Calculated properties

r2SCAN meta-GGA gives the (101) surface of MoZr₅ [C2/m] an electron work function of 4.06 eV.
r2SCAN meta-GGA predicts that the (10-1) surface of Nb₃Ta₈W₂ [P-1] has an electron work function of 3.80 eV.
r2SCAN meta-GGA predicts that the (102) surface of RhSiTi [Pnma] has an electron work function of 4.03 eV.
r2SCAN meta-GGA gives the (10-1) surface of AsBeZr₂ [P2₁/m] an electron work function of 2.90 eV.
When Ga (Cmce) is measured, the work function is 4.2 eV (metallic). r2SCAN+rVV10 predicts that the (110) surface of Ga [Cmce] has an electron work function of 4.49 eV.
DFT-LDA predicts that the (116) surface of Ge₇Ti₄Zn [I-4m2] has an electron work function of 4.54 eV.
r2SCAN meta-GGA gives the (112) surface of Co₅Pt₂ [C2/m] an electron work function of 5.07 eV.
r2SCAN+rVV10 gives the (0001) surface of La2EuO3 [P-3m1] an electron work function of 2.94 eV.
r2SCAN+rVV10 gives the (301) surface of CrAu4 [I4/m] an electron work function of 4.76 eV.
r2SCAN meta-GGA predicts that the (102) surface of tetragonal O₅PV₂ has an electron work function of 4.32 eV.
r2SCAN meta-GGA predicts that the (100) surface of C₃O₂Y₈ [C2/m] has an electron work function of 3.73 eV.
r2SCAN meta-GGA gives the (0001) surface of AlFe₃Y₂ [R-3m] an electron work function of 3.01 eV.
r2SCAN meta-GGA gives the (10-14) surface of V6Fe7 [R-3m] an electron work function of 4.08 eV.
r2SCAN meta-GGA gives the (211) surface of Ca2Ir [Fm-3m] an electron work function of 2.91 eV.
r2SCAN meta-GGA predicts that the (001) surface of SrMg6In2 [P4/mmm] has an electron work function of 2.59 eV.
r2SCAN meta-GGA gives the (201) surface of Ge₂Nb₃ [P4/mbm] an electron work function of 4.45 eV.
r2SCAN meta-GGA predicts that the (31-3) surface of Zr2RhGe2 [C2/m] has an electron work function of 4.15 eV.
DFT (PBEsol) predicts that the (111) surface of L12 Pd₃Y has an electron work function of 4.15 eV.
r2SCAN meta-GGA gives the (105) surface of NTiY₂ [Immm] an electron work function of 2.86 eV.
r2SCAN meta-GGA predicts that the (210) surface of C15 TaV₂ has an electron work function of 3.77 eV.
Experiment gives Y5Si3 (P63/mcm) a work function of 3.5 eV. r2SCAN meta-GGA gives the (10-12) surface of Y5Si3 [P63/mcm] an electron work function of 3.42 eV.
r2SCAN meta-GGA gives the (001) surface of Ni₃Pt₄ [I4/mmm] an electron work function of 5.52 eV.
r2SCAN meta-GGA gives the (131) surface of GeTi₂Zr [Cmcm] an electron work function of 4.26 eV.
DFT-LDA gives the (301) surface of BNi₃ [Pnma] (NSP calculation) an electron work function of 5.35 eV.